Computed values

We ran PBEsol on Y3Te2S2 in C2/m and found that its a-axis length is 14.71 Å, its b-axis length is 4.130 Å, its cell parameter along the c axis is 6.985 Å, its calculated density is 4.867 g/cm3, its average nearest-neighbor distance is 2.787 Å and its ∠(a, c) of the conventional cell is 109.5 deg. We ran r2SCAN on corundum-type V2O3 in R-3c (+1% biaxial strain in the (11-20) plane) and found that its a-axis length is 5.001 Å, its cell parameter along the c axis is 14.18 Å, its calculated density is 4.923 g/cm3, its average nearest-neighbor distance is 1.964 Å, its minimum first-shell coordination distance d$_{min}$ of V is 1.962 Å and its d$_{max}$ from V to its first coordination shell is 2.080 Å. In the lab, unstrained V2O3 (corundum, R-3c) shows a = 4.952, c = 14.005 Å (298 K) and a density of 4.87 g/cm³ (given as specific gravity). When anticotunnite magnesium silicide (P = 12 GPa) is calculated with r2SCAN, the a-axis length is 6.568 Å, the b-axis length is 4.000 Å, the cell parameter along the c axis is 7.658 Å, the calculated density is 2.532 g/cm3, the average nearest-neighbor distance is 2.572 Å and the minimum first-shell coordination distance d$_{min}$ of Si is 2.513 Å. Experiment gives Mg2Si (cubic, Fm-3m) at ambient pressure a density of 1.94 g/cm³ (298 K). When the W-Mo compound W$_5$Mo in #12 (+1.2% (100) biaxial strain) is calculated with r2SCAN, the a-axis length is 9.953 Å, the b-axis length is 3.210 Å, the cell parameter along the c axis is 6.420 Å, the calculated density is 17.36 g/cm3, the average nearest-neighbor distance is 2.759 Å and the minimum first-shell coordination distance d$_{min}$ of Mo is 2.757 Å. We ran r2SCAN on the Zr-Mn-Ni compound Zr$_8$MnNi in #12 (+0.75% uniaxial deformation along [010]) and found that its a-axis length is 11.31 Å, its b-axis length is 3.291 Å, its cell parameter along the c axis is 11.01 Å, its calculated density is 6.838 g/cm3, its average nearest-neighbor distance is 2.762 Å and its minimum first-shell coordination distance d$_{min}$ of Mn is 2.683 Å. When KLaZrSnO6 in I-4 is calculated with r2SCAN, the a-axis length is 5.723 Å, the cell parameter along the c axis is 8.301 Å, the calculated density is 5.912 g/cm3, the average nearest-neighbor distance is 2.176 Å, the minimum first-shell coordination distance d$_{min}$ of K is 2.744 Å and the d$_{max}$ from K to its first coordination shell is 3.535 Å. We ran r2SCAN on silver palladium oxide (Ag$_2$PdO$_2$) in #71 (-2% (010) biaxial strain) and found that its a-axis length is 2.954 Å, its b-axis length is 4.631 Å, its cell parameter along the c axis is 9.737 Å, its calculated density is 8.831 g/cm3, its average nearest-neighbor distance is 2.148 Å and its minimum first-shell coordination distance d$_{min}$ of Ag is 2.315 Å. Experimentally, Ag2PdO2 (Immm) has a = 3.008, b = 4.555, c = 9.898 Å (diffraction, on the paper's own axes). We ran r²SCAN+D3(BJ) on C$_2$H$_9$N$_5$O$_7$ in #2 (remark: doubtful) and found that its a-axis length is 3.611 Å. In the lab, it shows a = 3.713, b = 9.097, c = 12.626 Å (single crystal, 173 K, single-crystal X-ray diffraction, on the paper's own axes). We ran r2SCAN on the Ru-Al compound Ru$_7$Al$_3$ in #12 (P = 8 GPa) and found that its a-axis length is 12.41 Å, its b-axis length is 4.276 Å, its cell parameter along the c axis is 5.145 Å, its calculated density is 9.900 g/cm3, its average nearest-neighbor distance is 2.528 Å and its minimum first-shell coordination distance d$_{min}$ of Ru is 2.508 Å. When the Mg-Zn-La-Sn compound MgZnLa$_2$Sn$_2$ in #71 is calculated with r2SCAN, the a-axis length is 4.518 Å, the b-axis length is 4.542 Å, the cell parameter along the c axis is 16.17 Å, the calculated density is 6.054 g/cm3 and the average nearest-neighbor distance is 3.125 Å. When ilmenite-type ZnSnO3 in R-3 (-3% uniaxial strain along [0001]) is calculated with HSE06, the a-axis length is 5.336 Å, the cell parameter along the c axis is 13.71 Å, the calculated density is 6.838 g/cm3, the average nearest-neighbor distance is 2.031 Å, the minimum first-shell coordination distance d$_{min}$ of O is 2.031 Å and the d$_{max}$ from O to its first coordination shell is 2.288 Å. In experiments on unstrained ZnSnO3 (R-3), a = 5.284, c = 14.091 Å (powder, X-ray diffraction). We ran r2SCAN on Sc$_2$GeO$_4$ in #166 and found that its a-axis length is 3.242 Å, its cell parameter along the c axis is 30.45 Å, its calculated density is 4.071 g/cm3, its average nearest-neighbor distance is 2.154 Å, its minimum first-shell coordination distance d$_{min}$ of O is 2.008 Å and its d$_{max}$ from O to its first coordination shell is 2.372 Å. When Pb5Cd2Se2Te5 in R3m is calculated with r2SCAN, the a-axis length is 4.458 Å, the cell parameter along the c axis is 76.30 Å, the calculated density is 7.803 g/cm3 and the average nearest-neighbor distance is 3.108 Å. When Zr3Ni4Ge4 in Immm (+2.4% biaxial strain in the (001) plane) is calculated with r2SCAN, the a-axis length is 4.012 Å, the b-axis length is 6.656 Å, the cell parameter along the c axis is 12.76 Å, the calculated density is 7.789 g/cm3, the average nearest-neighbor distance is 2.498 Å and the minimum first-shell coordination distance d$_{min}$ of Ge is 2.383 Å. We ran PBEsol on potassium neptunium telluride (KNp$_2$Te$_6$) in #71 (+1% (001) biaxial strain) and found that its a-axis length is 4.246 Å, its b-axis length is 6.064 Å, its cell parameter along the c axis is 22.80 Å, its calculated density is 7.236 g/cm3, its average nearest-neighbor distance is 3.077 Å and its minimum first-shell coordination distance d$_{min}$ of Np is 3.058 Å. We ran PBEsol on TaTiCo6 in Pmm2 (-2% biaxial strain in the (001) plane) and found that its a-axis length is 3.975 Å, its b-axis length is 4.931 Å, its cell parameter along the c axis is 4.606 Å, its calculated density is 10.71 g/cm3, its average nearest-neighbor distance is 2.432 Å and its minimum first-shell coordination distance d$_{min}$ of Ti is 2.476 Å.